Computed values

| Crystal | Symmetry | Case | Theory | Remark | Result | lab value |
|---|---|---|---|---|---|---|
| hafnium germanate | Cmmm, orthorhombic | under biaxial strain of -0.8% in the (010) plane | DFT-LDA | - | calculated smallest direct gap 1.642 eV | - |
| HfMoN2 | P-3m1, trigonal | under biaxial strain of +2% in the (0001) plane | DFT-LDA | - | lattice constant a 2.966 Å; lattice constant c 5.668 Å; density 11.63 g/cm³; mean distance to the nearest neighbour 2.213 Å; shortest distance from Hf to its first shell of neighbours 2.243 Å; longest distance from Hf to its first shell of neighbours 2.243 Å | - |
| CrTiHfN3 | P3m1, trigonal | - | DFT (PBE) | - | net magnetic moment 0.3 μB/atom | - |
| HfTiO4 | I-4m2 | +0.75% shear strain between [110] and [001] | DFT (PBE) | doubtful: the cells may differ in a second way, such as a distortion that only some of them made, so their differences needn't come from the stated change | static dielectric constant 46 | unstrained HfTiO4 (alloy, Pbcn): static permittivity = 33 (293 K, dielectric measurement at 1 kHz) |
| Ti3ReS8 | P-6m2, hexagonal | in the Mo3ReS8 lattice | PBE+D3(BJ) | - | largest spin moment on one atom 0.139 μB | - |
| CdZn2S3 | P3m1, trigonal | - | Stillinger-Weber (force field) | - | volume 21 Å³/atom | - |
| PbCdSeTe | Pmm2, orthorhombic | - | DFT (PBE) | - | calculated band gap 0.5 eV | - |
| Ba2TiPbO6 | P4/mmm, tetragonal | - | SCAN | - | hole mass (harmonic mean over directions) 1.323 m_e | - |
| Cd2SnGeO6 | R3, rhombohedral | under biaxial strain of -1% in the (0001) plane | DFT (PBE) | - | lattice constant a 5.428 Å; lattice constant c 13.82 Å; density 7.236 g/cm³; mean distance to the nearest neighbour 2.004 Å; shortest distance from Ge to its first shell of neighbours 1.916 Å; longest distance from Ge to its first shell of neighbours 1.962 Å | - |
| Tm2Os2FeSi10 | P4/mbm | - | DFT (PBE) | - | volume 16 Å³/atom | - |
| PbVGe2 | P4/mmm, tetragonal | - | optB86b-vdW | - | volume 24 Å³/atom | - |
| Mg3CdZn2S6 | P3m1, trigonal | - | DFT (PBEsol) | - | hole mass (harmonic mean over directions) 0.601 m_e | - |
| LaPb2TaO6 | C2/m, monoclinic | under biaxial strain of -1.2% in the (001) plane | DFT (r2SCAN) | - | calculated band gap 2.3 eV | - |
| Zr4S5TeSe2 | Cm | - | PET-MAD-S 1.6 (machine-learned potential) | - | lowest optical phonon at the zone centre (negative if imaginary) 60.42 cm⁻¹ | - |
| tin(II) iodide | - | atomically thin sheet | DFT (PBE) | - | hole mass (harmonic mean over directions) 1.026 m_e | - |
| zinc-blende GaAs | F-43m | - | HSE06@PBE | - | calculated smallest direct gap 1.230 eV | band gap = 1.43 eV (zincblende) |
| NiAs-type molybdenum mononitride | P6_3/mmc, hexagonal | under biaxial strain of +2.25% in the (11-20) plane | DFT (r2SCAN) | - | density of states within about 0.2 eV of the Fermi level 0.501 states/eV per atom; mean Fermi velocity 6.695 10⁵ m/s; energy relative to the unstrained cell 22.96 meV/atom; mean in-plane stress, positive in tension 16.09 GPa | - |
| Nb2AlC MAX phase | P6_3/mmc, hexagonal | in the Nb2GaC lattice | DFT (PBEsol) | - | bulk modulus 196 GPa | unstrained Nb2AlC (MAX phase, P63/mmc): bulk modulus = 209 GPa |
| MoAg | P-6m2, hexagonal | - | DFT (PBE) | - | density of states within about 0.2 eV of the Fermi level 0.754 states/eV per atom; mean Fermi velocity 5.905 10⁵ m/s | - |
| Th5Bi3 | P6_3/mcm, hexagonal | - | r²SCAN+D3(BJ)+SOC | doubtful: it includes the strain energy of another functional's geometry | formation energy -0.5 eV/atom | - |
| TaNb2V2N5 | R3m, rhombohedral | P = 4 GPa | DFT (PBEsol) | - | calculated band gap 0.0 eV | - |
| half-Heusler LuNiBi | F-43m | - | DFT (r2SCAN) | - | bulk modulus 94 GPa | - |
| Ge2Si | I-4m2, tetragonal | - | GLLB-SC | - | mean electron effective mass 0.22 m_e | - |
| MoCo2B4 | Immm, orthorhombic | under biaxial strain of +1.5% in the (010) plane | DFT (PBEsol) | - | volume 8 Å³/atom | unstrained MoCo2B4 (Immm): volume = 8.34 Å³/atom (diffraction) |